Simulation summary

r2SCANh predicts that Mo3Sb7 (Im-3m) has an E<sub>form</sub> of 0.0 eV per atom.
r2SCAN+D3 predicts that barium pentatitanate (P2<sub>1</sub>/c) has an E<sub>form</sub> of -3.4 eV per atom.
vdW-DF3-opt2 predicts that pyrite-type nickel disulfide (Pa-3) has a Ni spin magnetic moment m<sub>s</sub> of 0.47 μB. Experiment gives it an ordered moment of 1.17 μB (for Ni).
PBE0 gives NiSc (Pm-3m) an a of 3.151 Å. Experimentally, NiSc (Pm-3m) has a = 3.171 Å (CsCl type).
HSE06+D3 gives In<sub>2</sub>Li<sub>2</sub>GeSe<sub>6</sub> (Cc) an E<sub>form</sub> of -0.8 eV per atom.
BLYP predicts that brucite magnesium hydroxide (P-3m1) has an E<sub>form</sub> of -1.8 eV per atom. In experiments on Mg(OH)2 (P-3m1), the formation enthalpy is -924.54 kJ/mol (298.15 K).
HSE06 hybrid DFT gives galaxite (manganese aluminate) a B<sub>0</sub> of 201 GPa. Experiment gives it a bulk modulus of 200 GPa (single crystal, Brillouin scattering).
RPBE predicts that euclase (BeAlSiO<sub>5</sub>H) has a B<sub>0</sub> of 136 GPa. Experimentally, BeAlSiO5H (P21/c) has a bulk modulus of 159 GPa (euclase, single crystal, isothermal, pressure derivative assumed 4, static compression).